We ran SevenNet-0 (machine-learned potential) on Ga2InAuLa (C2) and found that its volume is 23 Å³/atom.
We ran HSEsol on Ga2PdRuTi2 (P-6m2) (P = 12 GPa) and found that its volume is 14 Å³/atom.
As measured, Ir3W (P63/mmc) has a volume of 14.35 Å³/atom (diffraction). We ran MACE-MPA-0 (machine-learned potential) on D019 Ir3W and found that its volume is 15 Å³/atom.
We ran TM on PtBa2Se (P4/mmm) and found that its volume is 34 Å³/atom.
Experimentally, BiAgBa (P63/mmc) has a volume of 32.39 Å³/atom (diffraction). We ran r2SCAN on BiAgBa (P63/mmc) and found that its volume is 34 Å³/atom.
When unstrained GeS2 (Fdd2) is measured, the volume is 24.82 Å³/atom (diffraction). We ran HSE06 on GeS2 (Fdd2) (+1.6% uniaxial strain along [010]) and found that its volume is 29 Å³/atom.
When TlLiC (F-43m) is calculated with r2SCAN, the volume is 14 Å³/atom.
We ran r2SCAN on NbTe (P63/mmc) and found that its volume is 22 Å³/atom.
We ran rev-vdW-DF2 on Pd2InGa (Fm-3m) and found that its volume is 17 Å³/atom.
When Ta2VSi2C5 (P3m1) is calculated with r2SCAN+SOC, the volume is 12 Å³/atom.
As measured, As2Se3 (P21/c) has a volume of 25.62 Å³/atom (diffraction). We ran rVV10 on As2Se3 (P-3m1) and found that its volume is 25 Å³/atom.
When LiZn2GaS4 (I-42m) is calculated with HSE06, the volume is 20 Å³/atom.